Sr4IrO6 (R-3c): calculated and measured properties

Volume. In the lab it is 14.79 Å³/atom (diffraction). Calculations give 15.24 Å³/atom with SevenNet-l3i5 (machine-learned potential), 14.62 Å³/atom with r²SCAN+rVV10, 14.46 Å³/atom with DFT (PBEsol) and 14.81 Å³/atom with DFT (r2SCAN).

Lattice constant a. Experiment gives 9.734 Å (K4CdCl6 type) and 9.74 Å (K4CdCl6 type, X-ray diffraction). Calculations give 9.753 Å with DFT (r2SCAN).

Lattice constant c. Measurements give 11.892 Å (K4CdCl6 type) and 11.9 Å (K4CdCl6 type, X-ray diffraction). Calculations give 11.85 Å with DFT (r2SCAN).